Formula  Symmetry  System  Method  Remark  Highest optical phonon frequency at Γ [cm^-1]  experiment
Cr3N4Ti  Pm-3m  -  PET-OMat-S (machine-learned potential)  without LO-TO splitting  524  -
β-nickel monoaluminide  -  biaxially strained by -1.6% in the (111) plane  GGA-PBEsol  without LO-TO splitting  329  -
tetragonal tungstia  P4/ncc  pressure: 2 GPa  GGA-PBEsol  without LO-TO splitting  1066  -
ordered Sn0.5Si1.5GeC  Pm  -  PET-OMAD-S (machine-learned potential)  without LO-TO splitting  865  -
HfO4W  Pc  -  PET-MAD-S 1.6 (machine-learned potential)  without LO-TO splitting  688  -
hexagonal-diamond Ge  P63/mmc  -  GGA-PBE  without LO-TO splitting  277  highest zone-centre phonon 299 cm⁻¹ (4-layer polytype, powder, Raman)
FeO6SSr2  Fm-3m  -  PET-OMat-S (machine-learned potential)  without LO-TO splitting  702  -
ordered Sn0.4Si0.6  R-3m  -  GGA-PBEsol  without LO-TO splitting  448  -
AgCu2Sn  Pmm2  -  PET-OMat-S (machine-learned potential)  without LO-TO splitting  185  -
SiH  P-3m1  -2% biaxial strain in the (0001) plane  r2SCAN+D3(BJ)  without LO-TO splitting  2206  -
GaIn2P3  I-4m2  biaxially strained by -3% in the (001) plane  GGA-PBE  without LO-TO splitting  349  -
AlN3Sc2  Immm  +4.5% shear, axes [001] and [100]  GGA-PBEsol  without LO-TO splitting  650  -
AuCuSn2  P-3m1  -2.4% uniaxial strain parallel to [0001]  GGA-PBEsol  without LO-TO splitting  239  -
LiLaZrTiO6  P2/m  -  r²SCAN  without LO-TO splitting  797  -
Cu3N  Pm-3m  -  PBEsol+U  without LO-TO splitting  667  Cu3N (cubic anti-ReO3, Pm-3m): highest zone-centre phonon 629.1 cm⁻¹ (film, FTIR reflectivity and transmissivity)
Mg2ZnS3  P-3m1  -  GGA-PBEsol  without LO-TO splitting  379  -
AsIn3P2  I-4m2  -  r2SCAN+D4  without LO-TO splitting  325  -
P4Sb2Zn3  P-43m  -  MACE-MPA-0 (machine-learned potential)  without LO-TO splitting  250  -
rutile germanium(IV) oxide  -  pressure: 12 GPa  TPSS  without LO-TO splitting  886  GeO2 (rutile, P42/mnm) at ambient pressure: highest zone-centre phonon 870 cm⁻¹ (single crystal, B2g, Raman)
GeSi2  Imma  -  GFN1-xTB (tight binding)  without LO-TO splitting  441  -
RbTlTe2  P63/mmc  -  GGA-PBEsol  without LO-TO splitting  119  -
ordered ZrSe0.75S0.25  Pm-3m  -  r²SCAN  without LO-TO splitting  231  -
InN2Y  P3m1  lattice fixed to that of ScInN2  GGA-PBE  without LO-TO splitting  593  -
BInP2  P-4m2  biaxially strained by +3% in the (001) plane  SevenNet-0 (machine-learned potential)  without LO-TO splitting  597  -
ordered Cd0.75Zn0.25Se  Pm  pressure: 2 GPa  GGA-PBEsol  without LO-TO splitting  222  -
As2CCa3V  P-6m2  -  MACE-MPA-0 (machine-learned potential)  without LO-TO splitting  307  -
CsLuS2  R-3m  -  GGA-PBE  without LO-TO splitting  270  -
Ca2Cl2CoO2  I4/mmm  -  MACE-MPA-0 (machine-learned potential)  without LO-TO splitting  530  -
ordered Cd0.5Zn0.5O  P-4m2  -  PW91  without LO-TO splitting  476  -
ordered Hg0.5Mg0.5Se0.5Te0.5  R3m  -  CHGNet 0.3.0+D3(BJ) (machine-learned potential)  doubtful: it relaxed to a cell whose proportions differ from the given one's by over 8%; without LO-TO splitting  223  -
TiW  Cmmm  -2% biaxial strain in the (001) plane  GGA-PBEsol  without LO-TO splitting  248  -
boron monoarsenide  P63/mmc  biaxially strained by +1.5% in the (0001) plane  r2SCAN+rVV10  without LO-TO splitting  791  unstrained BAs (zinc blende, F-43m): highest zone-centre phonon 698 cm⁻¹ (single crystal, 294 K, Raman spectroscopy)